Simulation summary

Ba$_2$TlRbCl$_6$ [R3, no. 146] by mTASK → calculated band gap 7.32 eV
ZrWSe3Te [P3m1] by HSE06 (remark: doubtful: a label or description may not fit the structure that was computed) → calculated band gap 0.00 eV
Sn$_2$TlKBr$_6$ [R3, no. 146] by rSCAN → calculated band gap 2.66 eV
CaTaNO2 [I4/mcm] by DSH → calculated band gap 2.82 eV; vs observed: CaTaNO2 (orthorhombic perovskite, Pnma): band gap 2.47 eV (powder, UV-vis diffuse reflectance)
BiSc$_2$Sb$_5$S$_{12}$ [P1, no. 1] by DD-PBE0 → calculated band gap 2.25 eV
NbTiCN [P-3m1, no. 164], on the lattice of TiMoCN by HSE12 → calculated band gap 0.00 eV
AuGeTe$_4$ [C2/m, no. 12], +1.2% biaxial strain in the (010) plane by HSE06 → calculated band gap 0.00 eV
Sn$_2$Ca$_2$GeP [P4mm, no. 99] by HSE06 → calculated band gap 0.00 eV
Ga$_2$Pd$_2$YLa [P-3m1, no. 164] by PBEsol → calculated band gap 0.00 eV
Zn$_2$AgAu$_2$Ca [P-3m1, no. 164], -3% biaxial strain in the (0001) plane by BEEF-vdW → calculated band gap 0.00 eV
Cs3TaS2Se2 [Fmm2], +2% biaxial strain in the (001) plane by DD-r²SCANH → calculated band gap 4.60 eV
pyrochlore Zr$_2$Lu$_2$O$_7$ by HSE06 → calculated band gap 4.00 eV